r2SCAN+rVV10 run on CaCoNiGe2 (100) [I-4m2, #119], film thickness 4.0 Å finished: net spin moment = 0.4 μB per atom
HISS run on SrMn2F6 (10-11) [P-31m, #162], film thickness 10.5 Å finished: net spin moment = 1.1 μB per atom
DFT (PBEsol) run on Fe3Si4 (001) [C2/m, #12], film thickness 13.3 Å finished: net spin moment = 0.3 μB per atom
BEEF-vdW run on GdPdIn (10-10) [P-62m, #189], film thickness 6.6 Å finished: net spin moment = 2.4 μB per atom
r2SCAN meta-GGA run on TaCrFe2Ir12 [Pmm2, #25] (remark: not the ground state) finished: net spin moment = 0.5 μB per atom
HISS run on Fe2Al [I41/amd], (110) surface, 5.0 Å film finished: net spin moment = 1.9 μB per atom
PBEsol+U+SOC run on Be2Nd2SiO7 [P-421m] finished: net spin moment = 0.5 μB per atom [lab value: saturation moment per atom 0.2033 μB (2 K, field-saturated magnetisation at 12 T)]
r2SCAN meta-GGA run on Ti3Pd2 (110) [P4/mmm, #123], film thickness 4.0 Å finished: net spin moment = 0.5 μB per atom
HSE06 hybrid DFT run on In2MnNiO6 (010) [P2_1/c, #14], film thickness 5.3 Å (remark: doubtful: two programs disagree under PBEsol) finished: net spin moment = 0.5 μB per atom
HSE06 hybrid DFT run on K2MnI5 (100) [I4mm, #107], film thickness 8.3 Å finished: net spin moment = 0.5 μB per atom
DFT (PBEsol) run on Mn3Co3Si2 [R3m, #160] (remark: doubtful: the cells may be in different spin or electronic states, so their differences needn't come from the stated change) finished: net spin moment = 1.0 μB per atom
optB86b-vdW run on PdCo2NiGe2 (11-20) [P3m1, #156], film thickness 4.0 Å finished: net spin moment = 0.5 μB per atom